First-principles data

WRh3Al2 in P4/mmm, (110) surface, 12.1 Å film
functional: PBEsol
D(E) averaged from about 0.2 eV below to about 0.2 eV above E<sub>F</sub>: 0.439 states/eV per atom

Au<sub>2</sub>Pt<sub>7</sub>Sr<sub>3</sub> in C2/m, gold-site cadmium, sublattice concentration 1/6
functional: vdW-DF-cx
D(E) averaged from about 0.4 eV below to about 0.4 eV above E<sub>F</sub>: 0.514 states/eV per atom

Nb<sub>2</sub>ZrBaO<sub>8</sub> in P-3m1, (10-10)-oriented surface, 5.1 Å thick film
functional: SCAN
remark: doubtful: it includes the strain energy of another functional's geometry
surface energy σ: 1.81 J/m²

Sn<sub>2</sub>In<sub>3</sub>NiY<sub>3</sub> in P-62m, (10-10)-oriented surface, 13.0 Å thick film
functional: r2SCAN
electron work function: 3.53 eV

Ti5Ge2Si in Fmmm, neutral Ge vacancy, 32-atom cell, from the pure elements
functional: MACE-MPA-0 (machine-learned potential)
defect formation enthalpy ΔH<sub>f</sub>: 2.78 eV

AlNi<sub>2</sub>Ti in P6<sub>3</sub>/mmc, aluminum-site thallium, sublattice concentration 1/8
functional: HSE06
substitution energy: 2.20 eV

Al<sub>3</sub>CuCo<sub>3</sub> in R3m, aluminum-site mercury (next to 6 Al and 6 Co), 8.33% Hg substitution
functional: PBEsol
a: 2.671 angstrom
c lattice constant: 42.56 angstrom
mean dopant–neighbour distance over the 12 closest atoms: 2.636 angstrom
volumetric strain based on volume per atom: 1.920 %

V<sub>2</sub>SrO<sub>5</sub> in P2<sub>1</sub>/m, neutral oxygen vacancy (next to 3 V), 32-atom supercell
functional: r2SCAN
total spin moment m<sub>s</sub> of the cell: 0.000 Bohr magnetons
largest on-site spin moment: 0.789 Bohr magnetons

Mn4Co3Ni in I4/mmm, (100) surface, 10.0 Å film
functional: PBEsol
surface energy σ: 2.64 J/m²

CoAg2Cu in R3m, (11-20) surface, 4.1 Å film
functional: PBEsol+DMFT
largest paramagnetic-state d-shell local moment at long times: 1.785 Bohr magnetons
largest instantaneous d-shell moment m<sub>inst</sub>: 1.918 Bohr magnetons
mass enhancement m*/m: 5.537

Hf2Ni2Au in P4/mbm, (100) surface, 10.4 Å film
functional: PET-OMat-S (machine-learned potential)
surface energy σ: 1.86 J/m²

WCs<sub>2</sub>O<sub>2</sub>F<sub>4</sub> in C2/m, (010)-oriented surface, 12.3 Å thick film
functional: PBEsol
ionization potential: 5.69 eV

CrB in Cmcm, (100) surface, 4.3 Å film
functional: LDA
remark: doubtful: it includes the strain energy of another functional's geometry
surface energy σ: 4.98 J/m²

Sc7In in Fm-3m
functional: r2SCAN
a: 9.186 angstrom

Fe<sub>3</sub>La<sub>2</sub> in P-3m1
functional: PBEsol+DMFT
largest paramagnetic-state d-shell local moment at long times: 1.477 Bohr magnetons
largest instantaneous d-shell moment m<sub>inst</sub>: 2.190 Bohr magnetons

Ca2Bi2O7 in Imma
functional: r2SCAN
remark: doubtful
direction-averaged hole mass m<sub>h</sub> (harmonic mean): 2.124 m0

VTiHf<sub>4</sub>N<sub>4</sub> in Cm
functional: HSE06
E<sub>f</sub>: -1.48 eV per atom

ZnNi<sub>2</sub>V in Cmmm
functional: PBEsol
bulk modulus: 197 GPa

Ni<sub>5</sub>CuTe<sub>8</sub> in I-4m2
functional: LDA
D(E) averaged from about 0.4 eV below to about 0.4 eV above E<sub>F</sub>: 0.649 states/eV per atom

Ru<sub>3</sub>V in P6<sub>3</sub>/mmc, (10-10)-oriented surface, 14.0 Å thick film
functional: HISS
D(E) averaged from about 0.2 eV below to about 0.2 eV above E<sub>F</sub>: 0.871 states/eV per atom

Cu4GaP10 in R3m, Co substituting for Cu (6-fold site), 1 in 8
functional: r²SCAN+rVV10
remark: doubtful: it includes the strain energy of another functional's geometry
substitution energy: 0.16 eV

SiSO in I2<sub>1</sub>2<sub>1</sub>2<sub>1</sub>
functional: PBEsol
average volume per atom: 18.3 Å³/atom

NiRh<sub>2</sub>YB in P2/m
functional: SOGGA
D(E) averaged from about 0.4 eV below to about 0.4 eV above E<sub>F</sub>: 0.163 states/eV per atom

ramsdellite TiO<sub>2</sub> in Pnma
functional: r2SCAN
a: 9.403 angstrom
b lattice parameter: 2.960 angstrom
c lattice constant: 4.887 angstrom
observed: a = 9.459, b = 2.958, c = 4.902 Å (diffraction, on the paper's own axes)